{"formula": "ordered WS0.5Se1.5", "sg": "Pmn2_1", "case": "nanosheet, 1L", "xc": "r2SCAN+rVV10", "remark": "doubtful", "ionization potential [eV]": 5.62}
{"formula": "rutile TiO2", "sg": "P42/mnm", "case": "(100) surface, 11.6 Å film", "xc": "DFT-PBE", "ionization potential [eV]": 7.61, "measured": "TiO2 (P42/mnm): ionisation energy = 8 eV ((110) face)"}
{"formula": "ordered Ge0.5Si0.5O2(100) slab", "sg": "P2_1", "case": "thickness t = 13.2 Å", "xc": "DFT-PBE", "ionization potential [eV]": 6.74}
{"formula": "ordered Al0.25In0.75Se", "sg": "P1", "case": "nanosheet, 1L", "xc": "PBE0@PBE", "remark": "doubtful", "ionization potential [eV]": 6.17}
{"formula": "AgCrP2Se6", "sg": "C2", "case": "nanosheet, 2 monolayers", "xc": "rev-vdW-DF2", "ionization potential [eV]": 5.43}
{"formula": "YZnPO(11-20) slab", "sg": "R-3m", "case": "thickness t = 3.8 Å", "xc": "DFT-PBE", "ionization potential [eV]": 4.51}
{"formula": "α-SnO", "case": "nanosheet, 1L", "xc": "r2SCAN+D3(BJ)", "ionization potential [eV]": 5.79, "measured": "SnO (P4/nmm): ionisation energy = 4.65 eV (film, p-type, measured in air, photoelectron spectroscopy in air)"}
{"formula": "TiSiO4(100) slab", "sg": "Cmmm", "case": "thickness t = 9.4 Å", "xc": "DFT-PBE", "ionization potential [eV]": 7.43}
{"formula": "Ca3BN3(110) slab", "sg": "P4/mmm", "case": "thickness t = 5.1 Å", "xc": "DFT-PBE", "ionization potential [eV]": 2.92}
{"formula": "Pb2O3(010) slab", "sg": "Cmcm", "case": "thickness t = 22.2 Å", "xc": "vdW-DF2", "ionization potential [eV]": 5.34}
{"formula": "Ge2SiN4(010) slab", "sg": "P2_1/m", "case": "thickness t = 6.0 Å", "xc": "HSE06@PBE", "ionization potential [eV]": 7.06}
{"formula": "zinc-blende CdSe", "sg": "F-43m", "case": "(110) surface, 8.8 Å film", "xc": "HSE06@PBE", "ionization potential [eV]": 6.29, "measured": "CdSe (wurtzite, P63mc): ionisation energy = 6.62 eV ((110) face, photothreshold)"}